| crystal | symmetry | case | method | remark | WF [eV] | measured |
|---|---|---|---|---|---|---|
| CaZrSi2 | - | (010) film, about 8 Å thick (on the ordered crystal's own axes), with Mg for the outermost Ca | DFT (PBE) | - | 4.1 | - |
| fcc elemental tin | - | (311) face, 8.6 Å film | DFT-LDA | doubtful: the cells may differ in a second way, such as a distortion that only some of them made, so their differences needn't come from the stated change | 4.1 | Sn (I41/amd): work function 4.35 eV |
| D023 zirconium trialuminide | - | (100) face, 10.0 Å film | r2SCAN meta-GGA | - | 4.3 | ZrAl3 (phase not stated): work function 3.31 eV (1400 K, approximate) |
| tetragonal gold | I4/mmm, No. 139 | (100) face, 8.5 Å film | RPBE | - | 4.8 | Au (Fm-3m): work function 5.22 eV ((100) face) |
| rhombohedral CoCuSi$_4$ | R-3m, No. 166 | (11-20) face, 5.8 Å film | r2SCAN meta-GGA | - | 5.0 | - |
| rock salt titanium(III) nitride | Fm-3m, No. 225 | (001) face, 12.6 Å film | AM05 | - | 2.8 | TiN (Fm-3m): work function 3.74 eV (approximate value) |
| hcp zirconium | - | (11-20) face, 8.0 Å film | r2SCAN meta-GGA | - | 3.1 | Zr (P63/mmc): work function 4.05 eV (photoelectric measurement) |
| rhombohedral SrCu$_4$As$_2$ | R-3m, No. 166 | (10-10) face, 6.1 Å film | DFT (PBE) | - | 3.7 | - |
| tetragonal TiRuNiAl | P4mm, No. 99 | (110) face, 10.7 Å film | DFT-LDA | - | 4.7 | - |
| rhombohedral Li$_3$Ga$_2$ | R-3m, No. 166 | (0001) face, 18.4 Å film | DFT (PBEsol) | - | 4.4 | - |
| HfSnSe$_4$ | - | two-dimensional structure | DFT (PBEsol) | - | 5.8 | - |
| tetragonal BaMn$_2$P$_2$ | I4/mmm, No. 139 | (101) face, 3.6 Å film | DFT (PBE) | - | 3.8 | - |